First-principles data

Crystal, Symmetry, System, Functional, Remark, Result, measured
Sc2Sr2O5, "C2/m, monoclinic", at 5 GPa, PBEsol, without LO-TO splitting, highest-frequency Γ mode without LO–TO splitting 590 cm⁻¹, -
Al2CuPt2, "P3m1, trigonal", -, EAM (force field), without LO-TO splitting, highest-frequency Γ mode without LO–TO splitting 326 cm⁻¹, -
CuCsC2, "P42/mmc, tetragonal", -, r2SCAN, -, static dielectric constant κ 7, -
SnCuNi, "I4/mmm, tetragonal", on the lattice of AgCuSn, LDA, -, computed band-gap energy 0.0 eV, -
HfMgF6, "C2/m, monoclinic", -, SevenNet-0 (machine-learned potential), doubtful, atomic volume 16 Å³/atom, -
CsNaLiTaS4, I-4, at 4 GPa, PBEsol, -, static dielectric constant κ 8, -
W2TaTi2N5, "P3m1, trigonal", -, r2SCAN, -, enthalpy of formation -1.0 eV/atom, -
zircon-type ScPO4, I41/amd, -, r2SCAN, -, atomic volume 11 Å³/atom, volume = 10.43 Å³/atom (diffraction)
Mg2AsPS6, "R3, rhombohedral", -, r2SCAN+D3(BJ), -, electron effective mass m* 0.66 m_e, -
IrNi7Ta4, "C2/m, monoclinic", -, PBEsol, -, "aggregate compressional wave velocity V_P 5.014 km/s; speed of sound (shear waves, polycrystal) 2.445 km/s; θ_D from the mean sound velocity 347.6 K", -
ordered CsK0.5Rb0.5PtC2, "Cm, monoclinic", -3% biaxial strain in the (010) plane, PBEsol, -, lowest zone-center optical phonon frequency (negative if imaginary) -28.59 cm⁻¹, -
ThLi2K2O4, "C2/m, monoclinic", -, MACE-MPA-0 (machine-learned potential), -, lowest zone-center optical phonon frequency (negative if imaginary) 84.72 cm⁻¹, -